{"formula": "cubic Cr4AlZnS8", "sg": "F-43m, cubic", "xc": "DFT (r2SCAN)", "remark": "without LO-TO splitting", "highest phonon wavenumber at q = 0 (without LO–TO splitting) [cm-1]": 396}
{"formula": "rhombohedral CoCO3 (cobaltous carbonate)", "sg": "R-3c, rhombohedral", "xc": "r2SCAN+U", "remark": "without LO-TO splitting", "highest phonon wavenumber at q = 0 (without LO–TO splitting) [cm-1]": 1411}
{"formula": "cubic BiRhHf", "sg": "F-43m, cubic", "xc": "DFT (r2SCAN)", "remark": "without LO-TO splitting", "highest phonon wavenumber at q = 0 (without LO–TO splitting) [cm-1]": 185}
{"formula": "Ge (germanium)", "xc": "DFT (r2SCAN)", "remark": "without LO-TO splitting", "highest phonon wavenumber at q = 0 (without LO–TO splitting) [cm-1]": 297, "experimental value": "highest zone-centre phonon = 301 cm⁻¹ (Raman spectroscopy)"}
{"formula": "Rb3Mn2Br2Cl5", "sg": "I4/mmm", "xc": "r2SCAN+U+rVV10", "remark": "without LO-TO splitting", "highest phonon wavenumber at q = 0 (without LO–TO splitting) [cm-1]": 248}
{"formula": "CaSnF6", "sg": "R-3", "xc": "DFT (r2SCAN)", "remark": "without LO-TO splitting", "highest phonon wavenumber at q = 0 (without LO–TO splitting) [cm-1]": 614}
{"formula": "TiMnRhGe", "sg": "F-43m", "xc": "DFT (r2SCAN)", "remark": "without LO-TO splitting", "highest phonon wavenumber at q = 0 (without LO–TO splitting) [cm-1]": 266}
{"formula": "triclinic Tl2Co(H2P2O7)2·2H2O", "sg": "P-1, triclinic", "xc": "r2SCAN+U", "remark": "without LO-TO splitting", "highest phonon wavenumber at q = 0 (without LO–TO splitting) [cm-1]": 3405}
{"formula": "betaII-lithium iron orthosilicate", "xc": "r2SCAN+U", "remark": "without LO-TO splitting", "highest phonon wavenumber at q = 0 (without LO–TO splitting) [cm-1]": 926}
{"formula": "rhombohedral In2Zn3Te6", "sg": "R3, rhombohedral", "xc": "r2SCAN+rVV10", "remark": "without LO-TO splitting", "highest phonon wavenumber at q = 0 (without LO–TO splitting) [cm-1]": 200}
{"formula": "orthorhombic Co2Rb2O3", "sg": "Pnma, orthorhombic", "xc": "r2SCAN+U", "remark": "has imaginary modes; without LO-TO splitting", "highest phonon wavenumber at q = 0 (without LO–TO splitting) [cm-1]": 762}
{"formula": "trigonal Mo2C (molybdenum hemicarbide)", "sg": "P-3m1, trigonal", "xc": "DFT (r2SCAN)", "remark": "without LO-TO splitting", "highest phonon wavenumber at q = 0 (without LO–TO splitting) [cm-1]": 600}